{"formula": "CeIr5", "sg": "No. 191", "xc": "PBE", "formation energy [eV per atom]": -0.34}
{"formula": "Be7B11", "sg": "No. 21", "xc": "PBE", "shear modulus μ [GPa]": 205, "elastic modulus [GPa]": 462}
{"formula": "Nd3(OH)9·4H2O", "sg": "No. 11", "xc": "r2SCAN+rVV10", "remark": "4f levels left out", "calculated direct gap E_g^dir [eV]": 4.67}
{"formula": "Mn3CrF10", "sg": "P-1", "xc": "PBE", "formation energy [eV per atom]": -2.46}
{"formula": "KNi2F8", "sg": "P-1", "xc": "HSE06", "bandgap calculated with the HSE06 hybrid functional [eV]": 1.93}
{"formula": "HgAu2S2", "sg": "No. 92", "xc": "r2SCAN+rVV10", "mass density [g/cm3]": 9.52, "atomisation energy per atom [eV per atom]": 3.04}
{"formula": "TiPdGe", "sg": "Pnma", "xc": "r2SCAN", "volume [Å3/atom]": 15.5, "measured": "TiPdGe (P-62m): volume = 15.52 Å³/atom (293 K, diffraction)"}
{"formula": "Mn3Si", "sg": "No. 194", "xc": "r2SCAN", "mass density [g/cm3]": 6.36, "atomisation energy per atom [eV per atom]": 3.80, "DOS at E_F [per eV per atom]": 0.49, "measured": "Mn3Si (low temperature form, Fm-3m): density = 6.71 g/cm³ (pycnometry)"}
{"formula": "Li3Bi", "sg": "P63/m", "xc": "r2SCAN", "volume [Å3/atom]": 27.2}
{"formula": "Co2Mn2O3S", "sg": "No. 5", "xc": "r2SCAN", "maximum local moment m_max [μB]": 3.79, "magnetisation μ_0M [T]": 0.43, "energy of the lowest non-ferromagnetic order relative to the ferromagnetic state [meV per magnetic atom]": -257}
{"formula": "Cs2CuAgC4", "sg": "No. 139", "xc": "r2SCAN", "volume [Å3/atom]": 29.3}
{"formula": "SiNH", "sg": "P213", "xc": "PBE", "formation energy [eV per atom]": -0.50}
{"formula": "MgCoO2", "sg": "No. 227", "xc": "r2SCAN+U", "remark": "the magnetic order is undecided", "maximum local moment m_max [μB]": 2.62, "magnetisation μ_0M [T]": 0.92, "energy of the lowest non-ferromagnetic order relative to the ferromagnetic state [meV per magnetic atom]": 0.0}
{"formula": "EuHf(BO3)2", "sg": "No. 148", "xc": "r2SCAN", "mass density [g/cm3]": 6.15, "E_hull (compound itself excluded from the hull) [meV atom⁻¹]": -14, "atomisation energy per atom [eV per atom]": 6.96}
{"formula": "BiMnVO5", "sg": "No. 2", "xc": "r2SCAN+U+rVV10", "formation energy [eV per atom]": -2.06}
{"formula": "Mn3Si2", "sg": "No. 139", "xc": "r2SCAN", "mass density [g/cm3]": 5.21, "atomisation energy per atom [eV per atom]": 3.91, "DOS at E_F [per eV per atom]": 0.558}